First-principles data

Compound & Symmetry & Theory & Remark & Fractional change in magnetic moment per fractional change in volume & Modulus of hydrostatic compression [GPa] & measured \\
\hline
CrP$_2$S$_7$ & C2 & r2SCAN+rVV10 & - & 0.28 & 16.5 & - \\
Sr$_3$Mn$_4$Ge$_4$ & I$\bar{4}$3m & r²SCAN & - & 0.52 & 52.0 & - \\
Ti$_7$In$_3$ & C2/m & r²SCAN & - & 1.67 & 102 & - \\
MgCo$_4$Zn$_8$ & I4/mmm & r²SCAN & - & 0.77 & 108 & - \\
HfFe$_4$Ga & F$\bar{4}$3m & r²SCAN & - & 1.86 & 106 & - \\
Y$_2$CrZnAs$_2$O$_2$ & P$\bar{4}$m2 & r²SCAN & - & 0.14 & 82.4 & - \\
Y2FeCoGe4 & Amm2 & r²SCAN & - & 1.56 & 101 & - \\
Y$_2$Mg$_6$Zr & P6/mmm & r²SCAN & - & 3.16 & 45.5 & - \\
LaRh3B & Pm-3m & r²SCAN & - & 4.34 & 176 & - \\
Mg$_4$NiIr & P4/mmm & r²SCAN & - & 5.55 & 64.0 & - \\
NbV$_8$Al$_2$ & C2/m & r²SCAN & - & 5.94 & 122 & - \\
Mn$_3$GeC & I4/mcm & r²SCAN & - & 1.43 & 141 & - \\
MnTi$_3$Te$_6$ & R$\bar{3}$ & r²SCAN & - & 0.88 & 38.7 & - \\
Ba5Ga & P4/mmm & r²SCAN & - & 0.13 & 11.7 & - \\
Ti$_2$MnCoPt$_2$Ga$_2$ & P$\bar{4}$m2 & r²SCAN & - & 0.84 & 159 & - \\
CuInCr$_4$Te$_8$ & F$\bar{4}$3m & r2SCAN+rVV10 & - & 0.63 & 58.8 & - \\
Zr$_3$Co$_2$Zn$_3$ & P$\bar{6}$2m & r²SCAN & - & 3.74 & 115 & - \\
V$_8$W & I4/mmm & r²SCAN & - & 15.0 & 148 & - \\
Ti2PtAl & P4/mmm & r²SCAN & - & 0.93 & 160 & - \\
Li(O$_2$)$_4$ & R$\bar{3}$m & r²SCAN & - & 0.18 & 19.0 & - \\
Sc$_2$Ni$_9$Al & P4/mmm & r²SCAN & - & 1.12 & 173 & - \\
Fe$_2$Ni & P$\bar{3}$m1 & r²SCAN & - & 0.55 & 177 & Fe2Ni (alloy, Fm-3m): bulk modulus 101.6 GPa (298 K, adiabatic) \\
Zr$_6$FeZn$_2$ & P$\bar{6}$2m & r²SCAN & - & 6.80 & 95.8 & - \\
Hf$_4$Mn$_3$Ir & Pmmm & r²SCAN & - & 1.53 & 107 & - \\
Ca4MgZn & F-43m & r²SCAN & - & -0.90 & 24.6 & - \\
Mn$_3$Cr$_2$Ti(PO$_4$)$_6$ & P1 & r2SCAN+U & - & 0.21 & 135 & - \\
Cr3CoIr4 & I4/mmm & r²SCAN & - & 1.64 & 247 & - \\
Y$_3$Mg$_2$C & Cmmm & r²SCAN & - & 1.50 & 47.5 & - \\
CaMnGa$_4$ & Pmma & r²SCAN & - & 1.18 & 55.4 & - \\
TiPtAl & P6$_3$/mmc & r²SCAN & - & 3.54 & 164 & - \\
MnPd3Pt4 & I4/mmm & r²SCAN & - & 0.99 & 212 & - \\
Tm$_2$Fe$_2$Si$_2$C & C2/m & r²SCAN & 4f moments left out & 5.22 & 110 & - \\